formula  symmetry  case  theory  remark  result  observed
SiSn  Pmma  -1.6% biaxial strain in the (001) plane  DFT (PBEsol)  doubtful  minimum optical phonon frequency ω_min at the Γ point (imaginary modes negative) 31.95 cm-1  -
V13Ni3  P4/mmm  -  DFT-LDA  -  density of electronic states g(E) within roughly 0.4 eV on either side of the Fermi level 1.227 states/eV per atom  -
As3 Mn1 O9 Rb1  No. 188  -  PBE+U  -  magnetic moment 0.00 μB per atom  -
InAlO3  R3c  +0.5% biaxial strain in the (0001) plane  DFT (PBE)  -  strain energy 0.616 meV/atom; ⟨σ∥⟩ (tension positive) 2.158 GPa  -
B2 PtAl  Pm-3m  -0.75% biaxial strain in the (001) plane  DFT (PBE)  -  density of electronic states g(E) within roughly 0.2 eV on either side of the Fermi level 0.342 states/eV per atom; strain energy 0.445 meV/atom; ⟨σ∥⟩ (tension positive) -0.341 GPa  -
Co1 Cr1 Fe1 O6 Sc1  No. 146  -  DFT (PBEsol)  -  magnetic moment 0.80 μB per atom  -
RuNiSnSi  Pmn21  +1.6% biaxial strain in the (100) plane  PET-MAD-S 1.6 (machine-learned potential)  -  strain energy 4.937 meV/atom; ⟨σ∥⟩ (tension positive) 2.980 GPa  -
Ni2Pt  Immm  -  DFT (PBEsol)  -  E_f -0.06 eV atom⁻¹  -
SnO2  P42/mnm  on the lattice of PbO2  r2SCAN meta-GGA  -  minimum optical phonon frequency ω_min at the Γ point (imaginary modes negative) 132.4 cm-1  -
Hf1 O4 Si1  No. 65  at the lattice parameters of HfGeO₄  DFT-LDA  -  average nearest-neighbor distance 1.892 angstrom; average nearest-neighbor distance at the 6-coordinate Si site 1.882 angstrom  -
Al3 As1 In3 P3 Sb2  No. 38  -  PBE+D4  -  density of electronic states g(E) within roughly 0.4 eV on either side of the Fermi level 0.037 states/eV per atom  -
Hf3 O8 Zr1  No. 1  (001) biaxial strain, ε∥ = +1.5%, ε⊥ = 0  r2SCAN meta-GGA  -  electron effective mass m* 2.14 mₑ  -
Hf1 N3 Nb1 Ti1  No. 156  (0001) biaxial strain, ε∥ = -2.4%, ε⊥ = 0  DFT (PBE)  -  density of electronic states g(E) within roughly 0.2 eV on either side of the Fermi level 0.393 states/eV per atom; strain energy 25.82 meV/atom; ⟨σ∥⟩ (tension positive) -16.52 GPa  -
Cu3GeTe  Pmmm  -  optB88-vdW  -  V/N 19.7 Å³/atom  -
C2 Nb1 V1  No. 166  -  DFT (PBE)  -  density of electronic states g(E) within roughly 0.2 eV on either side of the Fermi level 0.450 states/eV per atom; average Fermi velocity 4.654 10⁵ m/s  -
C3 Sn2 Zn2  No. 160  -  SevenNet-l3i5 (machine-learned potential)  without LO-TO splitting  highest-frequency Γ mode without LO–TO splitting 685 cm-1  -
jadeite (NaAlSi2O6)  C2/c  -0.75% biaxial strain in the (001) plane  r2SCAN meta-GGA  -  maximum distance from Si to its first-shell neighbors 1.641 angstrom; perpendicular strain ε⊥ along the (001) normal 0.381 %  -
Sc2 Sn1 Te4  -  2D sheet  DFT (PBE)  -  electron affinity 4.51 eV  -
F2 Lu1 N2 Ta1  No. 115  -  rSCAN  -  electron effective mass m* 0.82 mₑ  -
Ge1 N2 Zn1  No. 14  -1.5% isotropic strain within the (001) plane  DFT (PBEsol)  -  V/N 11.8 Å³/atom  unstrained Ge1 N2 Zn1 (Pna21): volume 11.40 Å³/atom (diffraction)
ThCr2Si2-type LaPd₂As₂  -  -  DFT-LDA  -  V/N 18.5 Å³/atom  -
Hf2CS MAX phase  P63/mmc  -  DFT (PBE)  doubtful: it includes the strain energy of another functional's geometry  E_f -1.37 eV atom⁻¹  -
Al4 As3 P1  No. 9  -  GFN1-xTB (tight binding)  -  V/N 21.5 Å³/atom  -
In2 S1 Se1  No. 31  (001) biaxial strain, ε∥ = +1.6%, ε⊥ = 0  DFT (PBE)  -  reciprocal of the direction-averaged inverse hole effective mass 0.736 mₑ; strain energy 1.608 meV/atom; ⟨σ∥⟩ (tension positive) 0.598 GPa  -
SrAg2ZrS4  Cmm2  -  DFT (PBE)  -  minimum optical phonon frequency ω_min at the Γ point (imaginary modes negative) 41.99 cm-1  -
S8 Sn3 Zr1  No. 166  -  B3LYP  -  calculated minimum direct energy gap 1.942 eV  -
Hf1 Nb1 O4  No. 115  under uniaxial strain of -0.75% in the [100] direction  r2SCAN meta-GGA  -  calculated band-gap energy 0.00 eV  -
Hg1 Se1 Te1 Zn1  No. 160  -  DFT (PBEsol)  -  unit cell dimension a 4.291 angstrom; lattice parameter c 21.34 angstrom; calculated density 6.920 g/cm^3; average nearest-neighbor distance 2.593 angstrom; minimum first-shell distance around Se 2.560 angstrom; maximum distance from Se to its first-shell neighbors 2.628 angstrom  -
NaI  Fm-3m  -  DFT (PBE)  without LO-TO splitting  highest-frequency Γ mode without LO–TO splitting 102 cm-1  NaI (Fm-3m): highest zone-centre phonon 115 cm⁻¹ (film, far-infrared transmission)
orthorhombic CsPbBr3  Pnma  -  LAK  -  calculated band-gap energy 3.39 eV  -
Cr2 N4 Ti1 Zr1  No. 25  -  r2SCAN meta-GGA  doubtful  calculated band-gap energy 0.00 eV  -
Ru1 Si1 V1  No. 216  -  DFT (PBEsol)  -  bulk modulus B 199 GPa  -